DFT results

AgAl3As2Te2 (space group P-4m2, tetragonal); PET-OMAD-S (machine-learned potential) (remark: without LO-TO splitting); highest phonon wavenumber at q = 0 (without LO–TO splitting): 364 1/cm
GaIn2SeTe2 (space group P-3m1, trigonal), under biaxial strain of +1.5% in the (11-20) plane; optPBE-vdW (remark: doubtful); DOS near EF (about ±0.2 eV): 0.469 states/eV per atom
Ga6HfLa3Sc2 (space group Cmmm, orthorhombic); revTPSS (remark: doubtful: it includes the strain energy of another functional's geometry); ΔE_mix vs. P4/mmm LaScGa2 and P4/mmm LaHfGa2: -1.606 meV per atom
AlAsGaSb (space group Pmc21, orthorhombic); PBEsol; formation energy: -0.21 eV atom⁻¹
CdMg2Te4Zn (space group Pm, monoclinic), under biaxial strain of +1.2% in the (001) plane; PBEsol (remark: without LO-TO splitting); highest phonon wavenumber at q = 0 (without LO–TO splitting): 254 1/cm
AlInMg6 (space group P4/mmm, tetragonal); r2SCAN+SOC; formation energy: -0.05 eV atom⁻¹
BCa2ClN2 (space group R-3m, rhombohedral); PBEsol; Hill-averaged shear modulus GH: 23.16 GPa; Hill-averaged Young's modulus: 61.61 GPa; elastic tensor component C11: 102.3 GPa; elastic tensor component C12: 45.95 GPa; elastic tensor component C13: 36.07 GPa
GeNi2SiZr2 (space group P4mm, tetragonal); r2SCAN+rVV10; volume per atom: 15.3 Å³ per atom
Zr3TiSe2Te6 (space group P2/m), +2% biaxial strain in the (001) plane; LDA; calculated band gap: 0.00 eV
Hg3MgS3Te (space group Pmn21, orthorhombic); LDA (remark: doubtful: it includes the strain energy of another functional's geometry); formation energy: -0.50 eV atom⁻¹
LuN2Nb (space group P63/mmc, hexagonal); PET-MAD-S 1.6 (machine-learned potential); elastic tensor component C44: 163.2 GPa; ν (Hill average): 0.199; longitudinal acoustic velocity (polycrystalline average): 6.388 km/s; transverse wave speed cT in a polycrystalline solid: 3.915 km/s; elastic Debye temperature θD: 567.2 K
AlB2InN4 (space group Pm, monoclinic); PBEsol; zero-frequency electronic refractive index (directional average): 2.434
Al2NOSc4Zr2 (space group I4/mmm, tetragonal), lattice fixed to that of Sc4Zr2In2ON; r2SCAN; DOS near EF (about ±0.2 eV): 0.679 states/eV per atom
Cl4PoTe3 (space group Cm, monoclinic); LDA (remark: doubtful: it relaxed to a cell whose proportions differ from the given one's by over 8%); mh* (harmonic average over directions): 0.484 mₑ; Hill-averaged shear modulus GH: 14.57 GPa; Hill-averaged Young's modulus: 36.71 GPa; ω_max(Γ) of the simulation cell: 265.2 1/cm; ΔE_mix vs. C2/m PoCl and C2/m TeCl: 2.084 meV per atom; ν (Hill average): 0.260
Ga4O8Ti (space group C2/m, monoclinic); HSE06; volume per atom: 11.2 Å³ per atom
AcF2I (space group P-3m1, trigonal), -2.4% [1-100] uniaxial strain, lateral dimensions fixed; HSE06+D3(BJ) (remark: without LO-TO splitting); highest phonon wavenumber at q = 0 (without LO–TO splitting): 360 1/cm
Mo4PdSi5 (space group P4/mmm, tetragonal); vdW-DF-C09; DOS near EF (about ±0.2 eV): 0.785 states/eV per atom
BiLi2Rb4Sb (space group Amm2, orthorhombic); PBEsol; volume per atom: 39.1 Å³ per atom
YNi2SiAs (space group Fmm2); PET-OMat-S (machine-learned potential); volume per atom: 15.4 Å³ per atom
AsNa2O4Y (space group P2/m, monoclinic); HSE06; volume per atom: 12.9 Å³ per atom
CuPdScY (space group F-43m, cubic); SevenNet-0 (machine-learned potential); Hill-averaged shear modulus GH: 12.74 GPa; Hill-averaged Young's modulus: 36.38 GPa; elastic tensor component C11: 104.5 GPa; elastic tensor component C12: 73.80 GPa; elastic tensor component C44: 11.24 GPa; ν (Hill average): 0.428
CaP2Zn2 (space group P-3m1, trigonal), uniaxial [11-20] strain of +1.5%; PBEsol; energy relative to the unstrained structure: 1.804 meV per atom; uniaxial tensile stress (negative in compression): 2.070 GPa
AsGeSe (space group Pnna, orthorhombic); PET-OMat-S+D3(BJ) (machine-learned potential); volume per atom: 25.3 Å³ per atom; vs measured: volume 24.94 Å³/atom (diffraction)
IrMoRuSi3 (space group Pmm2, orthorhombic); PBEsol; DOS near EF (about ±0.4 eV): 0.468 states/eV per atom; ω_max(Γ) of the simulation cell: 366.1 1/cm
O4W2Zn (space group Fd-3m, cubic); PET-MAD-S 1.6 (machine-learned potential) (remark: without LO-TO splitting); highest phonon wavenumber at q = 0 (without LO–TO splitting): 714 1/cm
HK3Se (space group Pm-3m, cubic); PBEsol; volume per atom: 26.4 Å³ per atom
Al3AsBi3Ga (space group P3m1, trigonal); PBEsol; lowest optical-branch frequency at the BZ center (negative for an imaginary mode): 26.79 1/cm
MoN4TaW2 (space group Amm2, orthorhombic); PBEsol; formation energy: -0.61 eV atom⁻¹
HfSSe3Sn (space group P3m1, trigonal); PET-OMat-S+D3(BJ) (machine-learned potential); volume per atom: 24.2 Å³ per atom
NbSiTi (space group P4/nmm, tetragonal); LDA; calculated band gap: 0.00 eV
2H-S2Sn, uniaxial [11-20] strain of +0.8%; r2SCAN+D3(BJ); average Poisson strain: -0.207 %
Ga6NPSb4 (space group Pmm2); r2SCAN; calculated band gap: 0.00 eV